First-principles data

compound & symmetry & functional & average volume per atom [A^3/atom] & experiment \\
\hline
tetragonal ordered Hf0.5Zr0.5Zn & No. 99 & HSE06 & 18.8 & - \\
In2Si2O7 & C2/m & PBEsol & 12.0 & volume = 11.89 Å³/atom (300 K, diffraction) \\